Simulation summary

GGA-PBE predicts that a thin (001)-oriented layer of Pt2Ni3Cu (about 12 Å thick ({101} on the underlying tetragonal axes), with Pd for the outermost Ni) (remark: doubtful) has a density of states N(E) averaged over approximately EF ± 0.2 eV of 1.459 states/eV per atom.
HSEsol predicts that the (11-20) surface of Al2PAs in R3m (6.0 Å film) has an EA of 4.98 eV.
GGA-PBE predicts that the (001) surface of Co4Cu in Immm, orthorhombic (6.1 Å film) has a computed band gap of 0.00 eV.
GGA-PBEsol predicts that the (101) surface of SrFe2As2 in I4/mmm, tetragonal (3.7 Å film) has an EA of 4.27 eV.
GGA-PBEsol predicts that O substituting for N in a sheet of BN (1 in 16) has a substitution energy E_sub of 1.66 eV.
PBE+D4 predicts that a freestanding sheet of LaTe3 in Cmcm, orthorhombic (2 layers) has an E_vac − EF of 4.96 eV. When LaTe3 (Cmcm) is measured, the work function is 4.7 eV (film, 20 nm, (010) face, Kelvin probe force microscopy immediately after exfoliation).
SevenNet-0 (machine-learned potential) gives cubic SrHfO3 in Pm-3m, cubic an atomic volume of 14.2 Å^3/atom.
HSE06@PBE predicts that the (010) surface of GeSi2N4 in P21/m, monoclinic (4.4 Å film) has an EA of 4.86 eV.
GGA-PBEsol predicts that the (010) surface of InAlN2 in Pmc21, orthorhombic (17.3 Å film) has a mean nearest-neighbour distance of 1.949 Å, a geometric slab thickness excluding atomic radii of 15.12 Å and a closest atom–atom distance of 1.885 Å.
rev-vdW-DF2 gives a sheet of CdNiTiTe4 in R3m (1 layer) a density of states N(E) averaged over approximately EF ± 0.2 eV of 0.800 states/eV per atom.
r2SCAN meta-GGA gives the (100) surface of MgSb2O6 in P42/mnm (9.4 Å film) a computed lowest direct band-gap energy E_dir of 2.408 eV. In experiments on bulk MgSb2O6 (P42/mnm), the optical gap is 4.3 eV (powder, optical).
GGA-PBEsol gives Li3LaAg4 in Im-3m, cubic an atomic volume of 19.7 Å^3/atom.
SevenNet-0 (machine-learned potential) predicts that MnIn2O4 in Fd-3m (remark: not the ground state) has an atomic volume of 13.8 Å^3/atom.
GGA-PBE gives Pt2SiGe in Pmc21, orthorhombic a density of states N(E) averaged over approximately EF ± 0.2 eV of 0.246 states/eV per atom.
GGA-PBEsol predicts that the (100) surface of LaSi2TaO8 in I-4m2 (10.3 Å film) has a surface energy per unit area of 0.49 J m-2.
DFT-LDA gives Cu3AgO2 in R-3m, rhombohedral a bulk modulus of 104 GPa.
MEAM (force field) predicts that the (010) surface of FeCoNi in Imm2, orthorhombic (8.8 Å film) has a surface energy per unit area of 2.22 J m-2.
GGA-PBEsol gives a neutral Ag-on-S antisite (6-fold site) in AgCrS2 in R3m (28-atom cell) an avg. 1NN radial relaxation around the defect (+ outward, − inward) of 0.199 Å and a maximum host-atom displacement of 0.475 Å.
PET-OMat-S (machine-learned potential) gives Sc_In in InGaN2 in P3m1, trigonal (1 in 9) a substitution energy E_sub of -3.45 eV.
GGA-PBE gives neutral V_Si (site 2 of 5) in GeSi5N8 in Pm, monoclinic (28-atom cell) a cell spin magnetic moment of 3.999 Bohr magnetons and a largest local magnetic moment (spin contribution) of 0.642 Bohr magnetons.
GGA-PBEsol gives ZrV2O6H2 in P-3m1, trigonal (remark: doubtful) a mh* (harmonic average over directions) of 2.298 m_0.
GGA-PBE predicts that Nb substituting for Ti in rutile TiO2 in P42/mnm (1 in 8) has a lattice constant a of 4.677 Å, a lattice parameter c of 2.981 Å, an avg. dopant–NN distance (6 neighbors) of 1.997 Å and a change in cell volume per atom of 1.753 %.
DFT-LDA predicts that a freestanding sheet of TiSnSSe3 in Pm, monoclinic (1 layer) has an E_vac − EF of 5.88 eV.
r2SCAN meta-GGA gives neutral H_i in ZrN in P63/mmc, hexagonal (36-atom cell) a density of states N(E) averaged over approximately EF ± 0.4 eV of 0.244 states/eV per atom.
PET-OMat-S (machine-learned potential) gives Fe_Pt in PtNiSi2 in P4mm, tetragonal (1 in 8) a substitution energy E_sub of 0.36 eV.
GGA-PBEsol predicts that the (110) surface of half-Heusler YNiBi in F-43m, cubic (13.5 Å film) has an EA of 3.27 eV.
PBE+D3(BJ) predicts that the (100) surface of monoclinic InGaO3 (6.4 Å film) has an EA of 4.88 eV.
HSE06 hybrid DFT predicts that a neutral O vacancy (next to 1 Nb) in KNbO3 in P4mm (30-atom cell) (remark: doubtful: the moment doesn't fit the electron count, so bands are partly filled on this k-mesh) has a computed maximum bandgap in the neighbourhood of the Fermi energy of 2.938 eV, a computed HOMO-LUMO energy gap ΔEHL of 0.000 eV, a cell spin magnetic moment of 0.500 Bohr magnetons and a largest local magnetic moment (spin contribution) of 0.049 Bohr magnetons.
DFT-LDA predicts that the (110) surface of NbNiSi in F-43m, cubic (7.9 Å film) has a mean nearest-neighbour distance of 2.348 Å, a geometric slab thickness excluding atomic radii of 6.116 Å and a closest atom–atom distance of 2.282 Å.
GGA-PBEsol predicts that the (001) surface of MoFe2B4 in Immm, orthorhombic (6.3 Å film) has a density of states N(E) averaged over approximately EF ± 0.2 eV of 0.578 states/eV per atom, a DOS spin polarization near EF of -27.54 % and a largest local magnetic moment (spin contribution) of 1.554 Bohr magnetons.
GGA-PBEsol predicts that PtHgSn in F-43m, cubic has a lattice constant a of 6.395 Å.
DFT-LDA gives neutral V_Se (site 2 of 5) in Bi6TeSe5 in P3m1, trigonal (36-atom cell, from the pure elements) (remark: doubtful: it includes the strain energy of another functional's geometry) a formation enthalpy of 1.98 eV.